1. 4H-SiC, S_C defect (site 1 of 2), on 1 of 16 sublattice sites: HSE06 hybrid DFT calculated widest band gap in the vicinity of the Fermi level 0.890 eV, calculated E_gap (HOMO-LUMO) 0.890 eV [expt.: undoped SiC (4H, P63mc): band gap = 3.23 eV (indirect)]
2. Cd5ZnS4Se2 (P1, No. 1): HSE06 hybrid DFT calculated widest band gap in the vicinity of the Fermi level 1.934 eV, calculated E_gap (HOMO-LUMO) 1.934 eV
3. Fr2PtH4 (I4/mmm), neutral Fr vacancy, 28-atom cell: SCAN+rVV10 calculated widest band gap in the vicinity of the Fermi level 2.538 eV, calculated E_gap (HOMO-LUMO) 0.000 eV
4. InAl3P3As (Cm), neutral P-on-Al antisite (site 3 of 3), 48-atom cell: DD-r2SCANH calculated widest band gap in the vicinity of the Fermi level 1.130 eV, calculated E_gap (HOMO-LUMO) 0.874 eV
5. LiSeAsS (Cm): DFT (PBEsol) calculated widest band gap in the vicinity of the Fermi level 0.428 eV, calculated E_gap (HOMO-LUMO) 0.428 eV
6. ordered Mg0.5Cd0.5S (P3m1, No. 156), Cd_Mg[0] defect (site 2 of 2), 32-atom simulation cell: DFT (PBEsol) calculated widest band gap in the vicinity of the Fermi level 1.715 eV, calculated E_gap (HOMO-LUMO) 1.715 eV
7. ordered Y3Sc0.5Ga0.5N4 (R-3m, No. 166), Li_i[0] defect, 48-atom simulation cell: DFT (PBEsol) calculated widest band gap in the vicinity of the Fermi level 0.362 eV, calculated E_gap (HOMO-LUMO) 0.000 eV
8. NiBiF5 (C2/c, No. 15): HSE06 hybrid DFT (remark: not the ground state) calculated widest band gap in the vicinity of the Fermi level 5.096 eV, calculated E_gap (HOMO-LUMO) 5.096 eV, maximum local spin moment 1.800 μB
9. Cu2CdSnS2Se2 (C2), Br substituting for Se, 1 in 8: HSE06 hybrid DFT (remark: doubtful) calculated widest band gap in the vicinity of the Fermi level 0.472 eV
10. Mg3HgZn2Te6 (P3m1, No. 156): DFT (PBEsol) calculated widest band gap in the vicinity of the Fermi level 0.681 eV, calculated E_gap (HOMO-LUMO) 0.681 eV
11. SrH4O2I2 (C2/m, No. 12), O_i[0] defect, 27-atom simulation cell: N12 calculated widest band gap in the vicinity of the Fermi level 2.807 eV, calculated E_gap (HOMO-LUMO) 2.807 eV
12. Zn7S5Te2 (P1, No. 1): DFT-LDA calculated widest band gap in the vicinity of the Fermi level 0.719 eV, calculated E_gap (HOMO-LUMO) 0.719 eV
13. beta-Ge3N4 (P63/m): HSE06 hybrid DFT calculated widest band gap in the vicinity of the Fermi level 3.741 eV, calculated E_gap (HOMO-LUMO) 3.741 eV
14. AgInSe2O8 (C2/m, No. 12), V_O[0] defect (site 1 of 3), 36-atom simulation cell: r2SCAN+rVV10 calculated widest band gap in the vicinity of the Fermi level 1.589 eV, calculated E_gap (HOMO-LUMO) 1.589 eV
15. Sr3SiO5 (I4/mcm, No. 140): r2SCAN+D3(BJ)-ATM calculated widest band gap in the vicinity of the Fermi level 4.657 eV, calculated E_gap (HOMO-LUMO) 4.657 eV
16. ordered Cd0.5Hg0.5Te (P21/c, No. 14): DSH calculated widest band gap in the vicinity of the Fermi level 1.452 eV, calculated E_gap (HOMO-LUMO) 1.452 eV
17. OsSi2 (Cmce, No. 64), Ir_Os defect (site 1 of 2), on 1 of 16 sublattice sites: HSE06 hybrid DFT calculated widest band gap in the vicinity of the Fermi level 1.432 eV, calculated E_gap (HOMO-LUMO) 0.000 eV [expt.: undoped OsSi2 (β-FeSi2 type, orthorhombic, Cmce): band gap = 1.4 eV (300 K, indirect)]
18. chalcopyrite CuBSe2, Cl_Se defect, on 1 of 16 sublattice sites: r2SCAN+rVV10 (remark: doubtful) calculated widest band gap in the vicinity of the Fermi level 0.627 eV
19. SrHfV2O8 (C2/m, No. 12): DFT (PBEsol) calculated widest band gap in the vicinity of the Fermi level 3.036 eV, calculated E_gap (HOMO-LUMO) 3.036 eV
20. Ba2CaB2S6 (C2/m, No. 12), P_S defect (site 1 of 2), on 1 of 18 sublattice sites: HSE06 hybrid DFT calculated widest band gap in the vicinity of the Fermi level 1.881 eV, calculated E_gap (HOMO-LUMO) 1.881 eV, net μ_spin per cell 1 μB, maximum local spin moment 0.343 μB
21. CdInSbSe (R3m, No. 160), Ga_Cd defect, on 1 of 7 sublattice sites: HSE06 hybrid DFT calculated widest band gap in the vicinity of the Fermi level 0.322 eV, calculated E_gap (HOMO-LUMO) 0.000 eV
22. Y2I2Cl (C2/m, No. 12), Zr_Y defect (next to 1 Cl), on 1 of 12 sublattice sites: rVV10 calculated widest band gap in the vicinity of the Fermi level 0.381 eV, calculated E_gap (HOMO-LUMO) 0.381 eV
23. SrClBr (P4/nmm, No. 129): evGW0@r2SCAN calculated widest band gap in the vicinity of the Fermi level 6.451 eV, calculated E_gap (HOMO-LUMO) 6.451 eV
24. tetragonal SiS2 (I-42d), In substituting for Si, 1 in 16: vdW-DF-cx (remark: doubtful: the moment doesn't fit the electron count, so bands are partly filled on this k-mesh) calculated widest band gap in the vicinity of the Fermi level 3.042 eV, calculated E_gap (HOMO-LUMO) 0.000 eV
25. Ca5MgS6 (C2/m, No. 12): DD-r2SCANH calculated widest band gap in the vicinity of the Fermi level 4.292 eV, calculated E_gap (HOMO-LUMO) 4.292 eV
26. InAl2Sb3 (Pm, No. 6), In_Al[0] defect (site 1 of 4), 48-atom simulation cell: HSE06 hybrid DFT calculated widest band gap in the vicinity of the Fermi level 1.474 eV, calculated E_gap (HOMO-LUMO) 1.474 eV
27. alpha-MoO3 (Pnma), V substituting for Mo, 25% V: HSE06 hybrid DFT calculated widest band gap in the vicinity of the Fermi level 0.815 eV, calculated E_gap (HOMO-LUMO) 0.000 eV, net μ_spin per cell 1 μB, maximum local spin moment 0.620 μB [expt.: undoped MoO3 (Pnma): band gap = 2.9 eV]
28. BaSr5O6 (C2/m, No. 12), H_O defect (site 1 of 2), on 1 of 18 sublattice sites: MS2 calculated widest band gap in the vicinity of the Fermi level 3.152 eV, calculated E_gap (HOMO-LUMO) 0.000 eV
29. tetragonal SrMoO4, Hf_Sr defect, on 1 of 4 sublattice sites: AM05 (remark: doubtful: the moment doesn't fit the electron count, so bands are partly filled on this k-mesh) calculated widest band gap in the vicinity of the Fermi level 2.852 eV, calculated E_gap (HOMO-LUMO) 0.000 eV
30. IrIn2BiO8 (Cmmm, No. 65), O_i[0] defect, 24-atom simulation cell: mBEEF (remark: not the ground state) calculated widest band gap in the vicinity of the Fermi level 0.626 eV, calculated E_gap (HOMO-LUMO) 0.066 eV
31. La2ZnTiO6 (P21/c), Hf substituting for La, 1 in 8: r2SCAN+D3(BJ) calculated widest band gap in the vicinity of the Fermi level 3.044 eV, calculated E_gap (HOMO-LUMO) 0.291 eV [expt.: undoped La2ZnTiO6 (P21/c): band gap = 3.9 eV (powder, diffuse reflectance)]
32. SrO2 (Cmcm, No. 63), Na_Sr defect, on 1 of 16 sublattice sites: HSE06 hybrid DFT calculated widest band gap in the vicinity of the Fermi level 2.953 eV, calculated E_gap (HOMO-LUMO) 1.419 eV, net μ_spin per cell 1 μB, maximum local spin moment 0.340 μB